compound; symmetry; case; functional; remark; result; lab value
C2 Si3 Sn1; P3m1; at p = 6 GPa; rev-vdW-DF2; -; "unit-cell edge length a 3.041 angstrom; length of lattice vector c 10.43 angstrom; density 4.512 g/cm^3; mean nearest-neighbour (NN) spacing 2.004 angstrom; d_min(C–first shell) 1.861 angstrom; longest C bond length in the first coordination shell 1.896 angstrom"; -
Mo1 N2 Ti3; Imm2; (001)-plane biaxial strain: -3%, cell clamped out of plane; PET-OMAD-S (machine-learned potential); -; "E_strained − E_unstrained 39.41 meV/atom; mean in-plane normal stress in the tension-positive convention -18.95 GPa"; -
Co2 Si3 Ta1 Zr2; Cmc2_1; -0.8% isotropic strain within the (001) plane; r²SCAN; -; DOS within ~0.4 eV of EF 0.597 states/eV per atom; -
C1 N2 Nb1 Ta2; P3m1; -; PW91; -; DOS within ~0.2 eV of EF 0.409 states/eV per atom; -
Al3 Ga5 S2 Se6; P3m1; -; SevenNet-0+D3(BJ) (machine-learned potential); without LO-TO splitting; ω_max(Γ) 479 cm^-1; -
AgInSe2 (AISe); P4/nmm; +1.5% isotropic strain within the (001) plane; GGA-PBEsol; -; "unit-cell edge length a 3.972 angstrom; length of lattice vector c 11.21 angstrom; density 7.145 g/cm^3; mean nearest-neighbour (NN) spacing 2.742 angstrom; d_min(In–first shell) 2.671 angstrom; longest In bond length in the first coordination shell 2.843 angstrom"; unstrained AgInSe2 (chalcopyrite, I-42d): density 5.81 g/cm³ (X-ray)
C2 Ge1 Pb3; Cmc2_1; at p = 2 GPa; TPSS; -; DOS within ~0.4 eV of EF 0.346 states/eV per atom; -
Nb2O5 (niobia); I4/mmm; -; GGA-PBEsol; doubtful; directionally averaged hole effective mass (harmonic mean) 1.416 m_0; -
In1 N5 Sc4; Immm; -1.6% isotropic strain within the (010) plane; PET-MAD-S 1.6 (machine-learned potential); -; average volume per atom 11.3 Å^3/atom; -
CdSnO3 (cadmium metastannate); C2/m; -; GLLB-SC; -; calculated E_gap 2.54 eV; CdSnO3 (perovskite): band gap 3.0 eV
AuSbO2; R-3m; -; HSE; -; calculated Eg^dir 2.508 eV; -
Ga5InAs6; P3m1; -; WC; -; calculated E_gap 0.00 eV; -
B1 caesium fluoride; -; -; DFT-LDA; without LO-TO splitting; ω_max(Γ) 136 cm^-1; CsF (Fm-3m): highest zone-centre phonon 127 cm⁻¹ (film, far-infrared transmission)
Zr3TiO6Se2; Pm; at 3 GPa; SCAN; -; effective mass of electrons 2.49 m_0; -
C3 Ge2 Sn5; P3m1; -; optB88-vdW; -; calculated E_gap 0.00 eV; -
Si (elemental silicon); -; -; CHGNet 0.3.0 (machine-learned potential); -; incompressibility 70 GPa; bulk modulus 97.8 GPa